Calculations on the (110) surface of Au6Ag2Ge (space group Cmmm) (13.8 Å film) with hybrid DFT (HSE06) yield a density of states N(E) averaged over approximately EF ± 0.2 eV of 0.297 states/eV per atom.

Calculations on tetragonal Al₃As₃Ga₂Sb₂ (space group #119) with DFT (r2SCAN) yield a V/N of 25.4 Å³ per atom.

Calculations on lithium replacing zinc (site 3 of 5) in monoclinic CdSe₃Te₃Zn₅ (space group #8) (1 in 15) with DFT (r2SCAN) yield an a-axis length of 15.72 angstrom, a unit-cell edge length b of 4.202 angstrom, a c lattice constant of 10.01 angstrom, a doped-site bond distance d_avg, averaged over the 4 nearest neighbours of 2.579 angstrom and a relative change in volume per atom of -0.043 %.

With optB88-vdW, we obtain for tetragonal AlGa₅Sr (space group #99) (remark: doubtful: it includes the strain energy of another functional's geometry) a ΔE_mix vs. P4/mmm SrGa₆ and P4/mmm SrAl₆ of -0.384 meV per atom.

Calculations on gold replacing iridium in A15 IrV₃ (1 in 8) with optB86b-vdW (remark: doubtful: it includes the strain energy of another functional's geometry) yield a ΔE_sub of 1.73 eV.

With DFT (r2SCAN), we obtain for the (10-10) rhombohedral Pt₅W surface (space group #155) (6.9 Å film) a surface energy per unit area of 2.20 J/m2.

Calculations on orthorhombic Al₈Pd₇Si (space group #65) (middle pair) with DFT (r2SCAN) yield a density of states N(E) averaged over approximately EF ± 0.4 eV of 0.252 states/eV per atom.

With vdW-DF2, we obtain for aluminum replacing gallium in hexagonal Au₂GaMg (space group #194) (1 in 8) (remark: doubtful: it includes the strain energy of another functional's geometry) a ΔE_sub of -0.68 eV.

With DFT (PBEsol), we obtain for neutral antisite indium on the tin sublattice in hexagonal B₂In₃Rh₆Sn₂ (space group #189) (26-atom cell, from the pure elements) a formation enthalpy of 0.45 eV.

Calculations on the (11-20) trigonal BaBi₂Li₂Sr surface (space group #164) (4.9 Å film) with hybrid DFT (HSE06) yield a theoretical minimum vertical band gap of 1.005 eV.

With LAK, we obtain for Hf substituting for Zr (8-fold site) in Zr5Pb3 (space group P63/mcm) (10% Hf) a density of states N(E) averaged over approximately EF ± 0.4 eV of 0.628 states/eV per atom.

Calculations on SrCuGa6 (space group P4/mmm) with optB88-vdW yield a density of states N(E) averaged over approximately EF ± 0.4 eV of 0.257 states/eV per atom.

Calculations on Co substituting for Ru in NbRu2Al (space group Fm-3m) (1 in 16) with DFT (r2SCAN) yield an a-axis length of 6.140 angstrom, a doped-site bond distance d_avg, averaged over the 8 nearest neighbours of 2.639 angstrom and a relative change in volume per atom of -0.697 %.

Calculations on orthorhombic CuFe₄Ni₃ (space group #65) with PBEsol+DMFT yield a largest lasting magnetic moment of any d shell in the paramagnetic regime of 2.095 μB and a largest instantaneous d-electron local moment of 2.506 μB.

Calculations on triclinic Mo₂N₄Na₈O₃S (space group #1) with DFT (r2SCAN) yield a V/N of 16.1 Å³ per atom.

With hybrid DFT (HSE06), we obtain for the (1 0 1) tetragonal IrNb₅Rh₄ surface (space group #123) (11.2 Å film) a theoretical band gap of 0.00 eV.

Calculations on the (1 1 0) tetragonal GdPtSi surface (space group #109) (11.6 Å film) with hybrid DFT (HSE06) yield a net magnetic moment μ of 2.41 Bohr magnetons per atom.

Calculations on bismuth replacing molybdenum in Cr3Si-type AlMo₃ (4.17% Bi) with DFT (r2SCAN) yield a density of states N(E) averaged over approximately EF ± 0.4 eV of 0.516 states/eV per atom.

Calculations on the (100) surface of Ta4WC5 (space group C2/m) (13.5 Å film) with vdW-DF-cx yield an E_vac − EF of 4.06 eV.

With DFT (r2SCAN), we obtain for the (0 0 1) monoclinic Au₂Cu₂PdZn₂ surface (space group #12) (18.8 Å film) a density of states N(E) averaged over approximately EF ± 0.2 eV of 0.267 states/eV per atom.

Calculations on the (10-11) rhombohedral Se₂Y₃ surface (space group #167) (5.7 Å film) with DFT (PBEsol) yield a density of states N(E) averaged over approximately EF ± 0.2 eV of 0.891 states/eV per atom.

Calculations on monoclinic AgBiNi₃Sn₂ (space group #8) with DFT (r2SCAN) yield a V/N of 17.9 Å³ per atom.

With DFT (PBEsol), we obtain for the (010) surface of HfNb2MoC4 (space group C2/m) (6.3 Å film) a density of states N(E) averaged over approximately EF ± 0.2 eV of 0.432 states/eV per atom.

With DFT (PBEsol), we obtain for a film with its surfaces parallel to the (001) planes of La₅RuTe₄ (about 10 Å thick (on the ordered crystal's own axes), with Ir for the outermost Ru) an E_vac − EF of 3.22 eV.

In the lab, Co3Ti (Pm-3m) shows a volume of 11.38 Å³/atom (diffraction). Calculations on rhombohedral Co₃Ti (space group #166) with PET-OMat-S (machine-learned potential) yield a V/N of 11.5 Å³ per atom.

With MS-PBEl, we obtain for the (10-10) surface of TaMoAs2 (space group P-3m1) (11.5 Å film) an E_vac − EF of 4.48 eV.

With SevenNet-0 (machine-learned potential), we obtain for neutral hydrogen at an interstitial site in r-boron nitride (space group #160) (64-atom cell, B-rich) (remark: doubtful: it includes the strain energy of another functional's geometry) a formation enthalpy of 0.89 eV.

Calculations on the (101) surface of Th2Ge (space group I4/mcm) (11.6 Å film) with DFT (r2SCAN) yield an E_vac − EF of 2.93 eV.

Calculations on Li substituting for Al in Ti3AlC2 (space group P63/mmc) (1 in 8) with r²SCAN+rVV10 yield a ΔE_sub of 1.85 eV.

With HISS, we obtain for selenium replacing copper in spinel Cu₂GeO₄ (space group #141) (1 in 8) (remark: not the ground state) a theoretical widest gap in the density of states around EF of 2.986 eV, a theoretical HOMO-LUMO energy gap ΔEHL of 2.986 eV, a total spin moment ms of the cell of 7 μB and a largest single-site spin moment (m_max) of 0.787 μB.

With r²SCAN+SOC, we obtain for the neutral nitrogen vacancy in tetragonal AuNNiSr₂ (space group #123) (30-atom cell) a density of states N(E) averaged over approximately EF ± 0.4 eV of 0.530 states/eV per atom.

Calculations on a neutral Te-on-W antisite (site 1 of 2) in W2TiMoTe8 (space group Pmm2) (24-atom cell) with rev-vdW-DF2 yield a density of states N(E) averaged over approximately EF ± 0.4 eV of 0.591 states/eV per atom.